DFT results

optB88-vdW predicts that Ag4 Au5 Mn1 [P2/m, #10] (remark: not the ground state; doubtful: it includes the strain energy of another functional's geometry) has an E_form of 0.0 eV/atom.

rVV10 gives C6H4N2Se [P21/c] an atomic volume of 12 A^3/atom. Measurements on it find a volume of 12.63 Å³/atom (291 K, diffraction).

DFT (LDA) predicts that KGaBr6 [P1] (-2% uniaxial strain along [001]) has a calculated band gap of 2.0 eV.

HISS gives Al2 As3 Na2 [P2₁/c, #14] a calculated minimum direct band gap of 2.186 eV.